According to r²SCAN, NiAs-type PtBi(11-20) (film 8.7 angstroms in thickness) has a workfunction of 4.32 eV.
At the r²SCAN level, wolframite InTaO<sub>4</sub>(001) in #13 (film 10.3 angstroms in thickness) shows an E<sub>vac</sub> − E<sub>CBM</sub> of 3.69 eV.
According to r²SCAN, a Bi atom occupying a Mo lattice site (site 1 of 3) in Mo3ReSe8 in #25 (1 of 6 replaced) has a near-Fermi-level density of states (DOS, window half-width ≈ 0.4 eV) of 0.465 states/eV per atom.
According to optB86b-vdW, neutral lithium at an interstitial site in YSc<sub>5</sub>N<sub>6</sub> in #164 (pure-element reservoirs, 36-atom supercell) (remark: doubtful: it includes the strain energy of another functional's geometry) has an E<sub>f</sub> of 2.07 eV.
According to r2SCAN+SOC, a neutral missing palladium atom (site 1 of 2) in D024 ThPd<sub>3</sub> (32 atoms per supercell) has a near-Fermi-level density of states (DOS, window half-width ≈ 0.4 eV) of 0.248 states/eV per atom.
At the MACE-MPA-0 (machine-learned potential) level, gold on the platinum site in CaF2-type PtGa<sub>2</sub> (on 1 of 8 sublattice sites) shows an energy of substitution of 0.97 eV.
At the GGA-PBE level, the (10-10) surface of CaGa2 in P63/mmc (11.7 Å film) (remark: doubtful: the cells may differ in a second way, such as a distortion that only some of them made, so their differences needn't come from the stated change) shows a workfunction of 4.17 eV.
According to r²SCAN, chalcopyrite AgGaTe<sub>2</sub> has an a-axis length of 6.355 Å, a length of lattice vector c of 12.14 Å, a density of 5.863 g/cc, an average distance from each atom to its closest neighbor of 2.678 Å and an avg. distance from Ga to its 4 NNs of 2.643 Å. Experiment gives it a = 6.32, c = 11.983 Å (chalcopyrite, 301 K, X-ray powder diffraction) and a density of 6.05 g/cm³ (chalcopyrite, X-ray).
At the GGA-PBEsol level, a neutral missing titanium atom in C54 TiSi<sub>2</sub> (36-atom supercell, Si-rich conditions) shows an E<sub>f</sub> of 2.11 eV.
According to GGA-PBE, TiVO<sub>4</sub>(100) in #113 (film 9.2 angstroms in thickness) has a net magnetization of 0.17 μB/atom.
At the PET-OMAD-S (machine-learned potential) level, ZnSnSb<sub>2</sub>(110) in #122 (film 6.7 angstroms in thickness) shows a surface formation energy of 0.50 J/m2.
According to GGA-PBE, ZrTiN<sub>2</sub> in #166 has an a-axis length of 3.139 Å, a length of lattice vector c of 15.31 Å, a density of 6.369 g/cc, an average distance from each atom to its closest neighbor of 2.192 Å and a shortest interatomic distance of 2.167 Å.
According to AM05, neutral copper at an interstitial site in MgZnO<sub>2</sub> in #156 (pure-element reservoirs, 36-atom supercell) (remark: doubtful: it includes the strain energy of another functional's geometry) has an E<sub>f</sub> of 4.27 eV.
According to PBE+D3(BJ), Ta<sub>3</sub>NbSe<sub>8</sub> in #187 has a near-Fermi-level density of states (DOS, window half-width ≈ 0.4 eV) of 0.544 states/eV per atom.
According to PET-OMat-S (machine-learned potential), vanadium on the titanium site in Hf<sub>3</sub>TiN<sub>4</sub> in #221 (on 1 of 4 sublattice sites) has an energy of substitution of 1.53 eV.
At the rev-vdW-DF2 level, antimony on the selenium site (site 2 of 5) in Se<sub>5</sub>S in #1 (dopant: Sb, 6.67%) (remark: doubtful) shows an a-axis length of 4.106 Å.
According to r2SCAN+D3(BJ), a free-standing 2D crystal of WMoS<sub>2</sub>Se<sub>2</sub> in #6 (2L) has a direction-averaged hole mass m<sub>h</sub> (harmonic mean) of 1.202 m₀.
At the MACE-MPA-0 (machine-learned potential) level, CaMgRh4O8 in F-43m shows a volume per atom of 12.3 Å³ per atom.
According to SevenNet-l3i5 (machine-learned potential), In<sub>2</sub>Hf<sub>2</sub>O<sub>7</sub> in #12 has a formation energy from the elements of -2.53 eV atom⁻¹.
According to GGA-PBE, a neutral missing silicon atom (site 2 of 2) in GeSi<sub>2</sub>N<sub>4</sub> in #11 (28 atoms per supercell) has a mean outward relaxation of the nearest neighbours around the defect of 0.109 Å and a maximum atomic displacement in the host lattice of 0.158 Å.
At the HSE06@PBE level, wurtzite ZnO(10-10) in #186 (film 5.6 angstroms in thickness) shows an E<sub>vac</sub> − E<sub>CBM</sub> of 4.38 eV. Measurements on the (10-10) surface of ZnO (P63mc) find an electron affinity of 4.6 eV ((10-10) face).
At the GGA-PBE level, LiSbO<sub>3</sub> in #148 shows a volume per atom of 11.9 Å³ per atom. Measurements on LiSbO3 (Pnna) find a volume of 10.78 Å³/atom (diffraction).
According to GGA-PBE, Mn<sub>2</sub>STe(11-20) in #160 (film 8.3 angstroms in thickness) (remark: doubtful) has a near-Fermi-level density of states (DOS, window half-width ≈ 0.2 eV) of 0.320 states/eV per atom and a spin polarization near the Fermi level of -22.45 %.
According to GGA-PBEsol, FeCoB<sub>2</sub>(100) in #119 (film 7.3 angstroms in thickness) has a net magnetization of 0.37 μB/atom.
At the GGA-PBE level, the (010) surface of alpha-HGaO2 in Pnma (6.0 Å film) shows a valence band maximum below the vacuum level of 7.37 eV.
According to rSCAN, TiNbO<sub>4</sub> in #113 has a near-Fermi-level density of states (DOS, window half-width ≈ 0.4 eV) of 0.515 states/eV per atom.
At the LDA level, Au<sub>2</sub>P<sub>3</sub>TeI<sub>2</sub> in #6 shows a near-Fermi-level density of states (DOS, window half-width ≈ 0.4 eV) of 0.450 states/eV per atom.
According to GGA-PBEsol, neutral nitrogen at an interstitial site in TaNbC<sub>2</sub> in #164 (32 atoms per supercell) has a maximum atomic displacement in the host lattice of 0.312 Å.
At the GGA-PBEsol level, Mg<sub>3</sub>Cu<sub>5</sub> in #38 shows a formation energy from the elements of -0.02 eV atom⁻¹.
According to GGA-PBE, nitrogen on the oxygen site (next to 1 Ta) in YScTa<sub>2</sub>O<sub>8</sub> in #3 (on 1 of 16 sublattice sites) has a calculated widest band gap in the vicinity of the Fermi level of 2.672 eV and a calculated energy gap between occupied and unoccupied states of 0.708 eV.
According to r2SCAN0, a neutral missing cadmium atom in sphalerite-type CdSe (32 atoms per supercell) (remark: doubtful: differences from other cells or methods may come from unequal k-meshes, smearings or other settings) has a calculated widest band gap in the vicinity of the Fermi level of 1.348 eV, a calculated energy gap between occupied and unoccupied states of 0.693 eV, a net magnetic moment of the simulation cell (spin only) of 2 μ_B and a maximum spin magnetic moment on a single atom of 0.208 μ_B. In experiments on undoped CdSe (zincblende, F-43m), the band gap is 1.67 eV.
At the GGA-PBEsol level, Ru<sub>2</sub>PSb(100) in #31 (film 4.7 angstroms in thickness) shows a workfunction of 4.72 eV.